We ran r2SCAN+rVV10 on UO2F2 (R-3m) and found that its total magnetic moment per atom is 0.0 μB per atom.

When BaGeF$_{6}$ (R$\bar{3}$m, No. 166) is calculated with DFT-r2SCAN, the volume per atom is 14 Å³/atom. Experimentally, BaGeF6 (R-3m) has a volume of 13.63 Å³/atom (diffraction).

When Pt$_{2}$SeBr$_{2}$ (I$\bar{4}$m2, No. 119) is calculated with r2SCAN+rVV10, the volume per atom is 24 Å³/atom.

When CaPtAl (Pnma) (no spin) is calculated with DFT-r2SCAN, the formation enthalpy is -1.0 eV/atom.